Calculated properties

ordered Mg0.5Hg0.5S (space group #166) was studied in r2SCAN meta-GGA, where its hole effective mass mh* harmonically averaged over directions equals 1.054 m0, its single-crystal elastic constant C11 equals 60.60 GPa, its single-crystal elastic constant C12 equals 26.23 GPa, its single-crystal elastic constant C13 equals 31.30 GPa and its single-crystal elastic constant C33 equals 209.1 GPa.
Within HSE06 hybrid DFT, Hf2Pt2S2Te5Se (space group Cm) is found to have a density of states within about 0.4 eV of the Fermi energy of 0.177 states/eV per atom.
Within r2SCAN meta-GGA, Cd4MnSeTe4 (space group R3m) (remark: not the ground state) is found to have a mean atomic volume of 33.3 Å3/atom.
K4 O6 S1 Se1 (space group #156) (-3% biaxial strain in the (0001) plane) was studied in r2SCAN meta-GGA, where its mean atomic volume equals 17.9 Å3/atom.
Within HSE06 hybrid DFT, cubic perovskite potassium tantalate is found to have a mean atomic volume of 12.7 Å3/atom. As measured, KTaO3 (Pm-3m) has a volume of 12.69 Å³/atom (298 K, diffraction).
Within DFT-LDA, BAl3P3As (space group Pmm2) (remark: without LO-TO splitting) is found to have a highest optical phonon frequency at Γ of 626 cm-1.
Ge1 O4 Ti1 (space group #9) (on the lattice of GeSiO4) was studied in r2SCAN meta-GGA, where its calculated minimum direct energy gap equals 4.832 eV.
Within HSE06 hybrid DFT, ferruccite (sodium tetrafluoroborate) (space group #63) (at 4.5 GPa) is found to have a unit-cell parameter a of 6.584 angstrom, a cell parameter along the b axis of 5.946 angstrom, a length of lattice vector c of 6.608 angstrom, a calculated density of 2.819 g cm⁻³, an average nearest-neighbor distance ⟨dNN⟩ of 1.529 angstrom and a smallest first-neighbour distance of fluorine of 1.391 angstrom. In experiments on NaBF4 (Cmcm), a = 6.842, b = 6.272, c = 6.795 Å (293 K, synchrotron powder XRD, on the paper's own axes). In experiments on NaBF4 (orthorhombic, Cmcm) at ambient pressure, the density is 2.47 g/cm³.
Within PET-OMAD-S (machine-learned potential), Al5 As3 Ga1 N3 (space group #156) is found to have a bulk modulus K of 98 GPa.
Within DFT (PBEsol), Ir2 Ru1 (space group #139) is found to have an electron-phonon resistivity at 300 K of 6.3 micro-ohm cm.
ordered BCl1.5I1.5 (space group #174) (at 1.5 GPa) was studied in rVV10, where its lowest Γ-point phonon frequency excluding acoustic modes (imaginary reported as negative) equals 44.25 cm-1.
GeHfO3 (space group R3m) was studied in M05, where its calculated minimum direct energy gap equals 5.859 eV.
Within DFT (PBEsol), C1 N2 Nb2 Ti1 (space group #164) is found to have a density of states within about 0.2 eV of the Fermi energy of 0.432 states/eV per atom, a Hill shear modulus of 194.0 GPa, a VRH Young's modulus of 482.1 GPa, a single-crystal elastic constant C11 of 561.6 GPa, a single-crystal elastic constant C12 of 163.2 GPa and a single-crystal elastic constant C13 of 211.5 GPa.
Within HSE06 hybrid DFT, ordered In0.25Ga0.5Al0.25As (space group #160) is found to have a calculated energy gap of 1.08 eV.
K2 P1 Rb1 (space group #225) was studied in AFQMC, where its mean atomic volume equals 31.4 Å3/atom.
Within WC, Ge2 La1 Mg1 Pt1 (space group #119) is found to have a lowest Γ-point phonon frequency excluding acoustic modes (imaginary reported as negative) of 70.49 cm-1.
Within SevenNet-0 (machine-learned potential), B1 In3 N4 (space group #215) is found to have an enthalpy of formation of 0.02 eV per atom.
Within HSE06 hybrid DFT, Al2 Ga1 Zr1 (space group #139) is found to have a lowest Γ-point phonon frequency excluding acoustic modes (imaginary reported as negative) of 79.83 cm-1.
Within PET-OMAD-S (machine-learned potential), Cu2 Hg1 In2 S5 (space group #8) is found to have a mean atomic volume of 21.6 Å3/atom.
Within DFT (PBEsol), Ga4NAs2Sb (space group I-4) is found to have a Hill shear modulus of 42.77 GPa, a VRH Young's modulus of 108.7 GPa, a single-crystal elastic constant C11 of 120.4 GPa, a single-crystal elastic constant C12 of 57.92 GPa, a single-crystal elastic constant C13 of 59.61 GPa and a single-crystal elastic constant C33 of 115.5 GPa.
Within PBEsol0, KCuTe (space group P63/mmc) is found to have a calculated energy gap of 2.07 eV.
Ag3 Br1 F4 Na2 (space group #8) was studied in DFT-LDA, where its mean atomic volume equals 14.9 Å3/atom.
Within HSE06 hybrid DFT, ordered Hg0.2Cd0.8S0.2Se0.8 (space group #160) (on the lattice of HgZn4SSe4) is found to have a calculated minimum direct energy gap of 1.258 eV.
Within HSE12s, Pb2 S3 Sn1 (space group #71) (+1% biaxial strain in the (010) plane) is found to have a mean atomic volume of 26.3 Å3/atom.